According to PBEsol, B1 strontium sulfide (biaxial ε_∥ = +1.2%, (001) plane) has an average volume per atom of 27.1 Å3/atom. In experiments on unstrained SrS (Fm-3m), the volume is 27.26 Å³/atom (diffraction).
At the PET-MAD-S 1.6+D3(BJ) (machine-learned potential) level, Cs2PbCl6 [Fm-3m] (-2.4% biaxial strain in the (001) plane) shows an average volume per atom of 30.5 Å3/atom. As measured, unstrained Cs2PbCl6 (Fm-3m) has a volume of 31.38 Å³/atom (diffraction).
According to PBEsol, RbBiS₂ (rubidium bismuth sulfide) [R-3m] has an average volume per atom of 28.0 Å3/atom.
According to PBEsol, hcp cadmium (at 2 GPa) has an average volume per atom of 20.2 Å3/atom. Experimentally, Cd (P63/mmc) at ambient pressure has a volume of 21.59 Å³/atom (diffraction).